We ran SevenNet-l3i5 (machine-learned potential) on TaNbW2Mo2 [Aem2] (2 + 2 superlattice) and found that its G_Hill is 56.77 GPa and its Hill Young's modulus EH is 158.4 GPa.

We ran rev-vdW-DF2 on a two-dimensional crystal of cadmium bromide (bilayer, 0° twist, Br atop Br) and found that its lattice constant a is 3.997 Å, its mean NN distance is 2.800 Å, its thickness excluding van der Waals radii is 10.18 Å and its vertical separation of the two layer centers is 7.005 Å.

We ran PBE+D3 on KNaLi2Cl2I2 [No. 160] (2/2 superlattice) and found that its enthalpy of formation is -1.8 eV per atom.

We ran PBEsol+D3(BJ) on a two-dimensional crystal of BiSbSe2Te (2L, parallel, top-layer Se over bottom-layer Te) and found that its ionisation energy is 5.2 eV.

We ran LDA on a sheet of InGaS2 (two layers, turned 180°, S over Ga) (remark: doubtful) and found that its electron affinity (EA) is 4.6 eV.

We ran HSE06@PBE on a sheet of GaSe (two layers, turned 180°, Se over Ga) and found that its electron affinity (EA) is 3.6 eV.

We ran MACE-MPA-0 (machine-learned potential) on cubic perovskite silver tantalate and found that its V/N is 13 Å3/atom. When AgTaO3 (R3c) is measured, the volume is 12.10 Å³/atom (diffraction).

When lithium thiogallate [No. 164] is calculated with PBEsol, the lattice constant a is 3.524 Å, the c is 6.050 Å, the crystallographic density Dx is 3.592 g/cm3, the mean NN distance is 2.500 Å and the average distance d_avg from S to the 6 nearest atoms is 2.537 Å. As measured, LiGaS2 (Pna21) has a density of 2.94 g/cm³ (calculated X-ray density).

We ran PET-OMAD-S (machine-learned potential) on Mg2Pt2TlHgSi2 [No. 156] (3/3 superlattice) and found that its V/N is 20 Å3/atom.

When a sheet of GaS is calculated with PBE+D3, the electron affinity (EA) is 3.5 eV.

We ran PBE+D3(BJ) on a two-dimensional crystal of WSeTe (remark: doubtful) and found that its ionisation energy is 5.3 eV.

We ran PBEsol on ferroelectric lithium niobate and found that its V/N is 11 Å3/atom. Experimentally, LiNbO3 (R3c) has a volume of 10.63 Å³/atom (293 K, diffraction).

We ran HSE06+D3(BJ) on a two-dimensional crystal of InGaSSe (2L, parallel, top-layer Se over bottom-layer S) and found that its theoretical Eg (direct) is 2.290 eV.

When Nb6InPt intermetallic [No. 200] (1/1 superlattice) is calculated with PBEsol, the density of states N(E) averaged over approximately EF ± 0.4 eV is 1.130 states/eV per atom.

When tungsten disulfide [No. 194] is calculated with GW (G₀W₀@PBE), the theoretical bandgap is 1.4 eV. In experiments on it, the band gap is 1.4 eV (indirect, bulk).

We ran HSE06 on a two-dimensional crystal of tungsten ditelluride (remark: doubtful: the step to a band edge, which was taken from another method's bands, may not hold here) and found that its ionisation energy is 5.0 eV.

When a sheet of WSTe (two layers, parallel, S over W) is calculated with PET-OMAD-S+D3(BJ) (machine-learned potential), the interlayer binding energy Eb of the two sheets is 1.055 J m-2.

When a two-dimensional crystal of GST124 (two monolayers stacked with a 180° twist, tellurium above deeper-lying tellurium) is calculated with HSE06 (remark: doubtful: the gap is so narrow that the bands may be crossed or inverted), the theoretical Eg (direct) is 0.101 eV.

We ran PBE+D3(BJ) on a two-dimensional crystal of indium monosulfide (bilayer, one layer rotated by 180°, S directly above S) and found that its electron affinity (EA) is 4.6 eV.

We ran PBEsol on ZrTiGe2 (zirconium titanium germanide) [No. 51] and found that its density of states N(E) averaged over approximately EF ± 0.4 eV is 0.555 states/eV per atom.

We ran PET-MAD-S 1.6 (machine-learned potential) on ZrTiSi2 (zirconium titanium silicide) [No. 31] and found that its enthalpy of formation is -0.9 eV per atom.

We ran r2SCAN on calcium chloride [No. 225] and found that its V/N is 25 Å3/atom. In experiments on CaCl2 (Pnnm), the volume is 28.09 Å³/atom (diffraction).

We ran SevenNet-0 (machine-learned potential) on MgZnCd2O4 (magnesium zinc cadmium oxide) [No. 123] (1/1 superlattice) and found that its elastic constant C44 is 57.54 GPa, its Poisson's ratio from the Hill-averaged bulk and shear moduli is 0.354, its vL (polycrystal) is 5.784 km/s, its polycrystalline shear wave velocity is 2.750 km/s and its Debye temperature (elastic) is 401.7 K.

We ran BLYP on Ti2CoCu intermetallic [No. 129] and found that its density of states N(E) averaged over approximately EF ± 0.4 eV is 0.944 states/eV per atom, its spin polarization near the Fermi level is -26.47 % and its maximum local spin moment is 1.325 μB.

We ran PBE on vacancy-ordered double perovskite cesium hexachlorotungstate(IV) [No. 225] (remark: doubtful) and found that its density of states N(E) averaged over approximately EF ± 0.4 eV is 0.822 states/eV per atom.

We ran PBEsol on PdPtGeSi [No. 31] (2/2 superlattice) and found that its average distance d_avg from Pd to the 10 nearest atoms is 2.687 Å.

We ran PBE on strontium hydride [No. 225] and found that its G_Hill is 25.82 GPa, its Hill Young's modulus EH is 62.37 GPa, its elastic constant C11 is 70.69 GPa, its elastic constant C12 is 17.99 GPa, its elastic constant C44 is 25.48 GPa and its Poisson's ratio from the Hill-averaged bulk and shear moduli is 0.208.

We ran PBEsol on Y2TaNbO8 (yttrium tantalum niobium oxide) [No. 2] (2/2 superlattice) and found that its crystallographic density Dx is 6.651 g/cm3, its mean NN distance is 1.971 Å, its lattice constant a is 5.098 Å, its b-axis lattice constant is 5.407 Å, its c is 10.57 Å and its average distance d_avg from Nb to the 4 nearest atoms is 1.914 Å.

We ran PBEsol on ZrTaSi2 (zirconium tantalum silicide) [No. 31] and found that its enthalpy of formation is -0.8 eV per atom.

When AgAuCu2Sn2 [I4mm] (1 + 1 superlattice) is calculated with r2SCAN, the crystallographic density Dx is 10.16 g/cm3, the mean NN distance is 2.697 Å, the lattice constant a is 4.161 Å, the c is 12.64 Å, the average distance d_avg from Ag to the 9 nearest atoms is 2.799 Å and the average distance d_avg from Au to the 9 nearest atoms is 2.805 Å.

We ran PBEsol on SiGeO4 [No. 216] (1/1 superlattice) and found that its V/N is 19 Å3/atom.

When Mn2SbAs [No. 187] (1/1 superlattice) is calculated with MACE-MPA-0 (machine-learned potential), the V/N is 18 Å3/atom.